Computed values

[r2SCAN+U] Mg2Ni3CoO6 (space group C2/m): calculated direct band gap = 3.33 eV
[HSE06+D3] CuSbSeBr2 (space group Pnma): calculated direct band gap = 1.26 eV, calculated band-gap energy (incl. SOC) = 1.22 eV, mass per unit volume = 5.90 g/cc, formation energy ΔEcp relative to the most competing phases = 11 meV per atom
[HSE] PdSeS (space group P212121): calculated direct band gap = 1.37 eV [experimental value: PdSeS (alloy, Pbca): band gap = 0.65 eV]
[HSE06+D3] tetragonal BiOCl (space group P4/nmm): calculated direct band gap = 4.19 eV, mass per unit volume = 8.03 g/cc, formation energy ΔEcp relative to the most competing phases = -121 meV per atom [experimental value: smallest direct gap = 3.5 eV (298 K, optical absorption), density = 7.72 g/cm³ (288 K)]
[r2SCAN+U] I4 Mn1 Ni1 (space group Imma): calculated direct band gap = 1.68 eV
[GGA-PBE] As1 Cd3 I3 (space group Cmc21): calculated direct band gap = 1.08 eV
[r²SCAN] Ca1 Na1 Sb1 (space group P-62m): calculated direct band gap = 1.34 eV
[HSE] Cs1 F5 Rb4 (space group R-3m): calculated direct band gap = 7.88 eV
[HSE] Ga2 In1 Lu1 O6 (space group P-3m1): calculated direct band gap = 3.83 eV, mass per unit volume = 7.45 g/cc
[HSE] O1 Se1 Ti1 (space group P4/nmm): calculated direct band gap = 1.26 eV
[r2SCANh] Cr3 Mn1 O8 Zn2 (space group P2/c): calculated direct band gap = 2.60 eV, mass per unit volume = 5.41 g/cc
[HSE] F8 Sn1 Ti1 (space group Pmn21): calculated direct band gap = 5.99 eV
[GGA-PBE] AgF2 (space group Pbca): calculated direct band gap = 0.39 eV [experimental value: band gap = 2.2 eV (alpha-AgF2, ceramic, spectroscopic ellipsometry)]
[r2SCAN+U] As1 Li1 Mn1 O4 (space group Cmcm): calculated direct band gap = 2.73 eV
[HSE] MgWTe2Cl2 (space group P3m1): calculated direct band gap = 1.38 eV
[HSE] Ra3Ho4O9 (space group R32) (remark: 4f levels left out): calculated direct band gap = 4.42 eV